Experimentally, TiNBr (Pmmn) has a = 3.927, b = 3.349, c = 8.332 Å (on the paper's own axes). When alpha-TiNBr (space group Pmmn) (-3% uniaxial strain along [001]) is calculated with PBE+D3(BJ), the lattice constant a is 3.352 Å, the lattice constant b is 3.935 Å, the lattice constant c is 8.017 Å, the density is 4.452 g/cm³, the mean distance to the nearest neighbour is 2.198 Å and the shortest distance from N to its first shell of neighbours is 2.002 Å.